First-principles data

When γ-LiAlO2 is calculated with rigid-ion Morse (force field), the volume is 10.0 Å³ per atom. Measurements on LiAlO2 (P41212) find a volume of 10.52 Å³/atom (diffraction).

When BiTeCl (P6_3mc) is calculated with r2SCAN+D3(BJ), the volume is 33.1 Å³ per atom.

We ran GFN1-xTB (tight binding) on Si2GeC (I2_12_12_1) and found that its volume is 16.6 Å³ per atom.

We ran r²SCAN on Ta2WNbMo2C3N3 (Cm) and found that its volume is 10.5 Å³ per atom.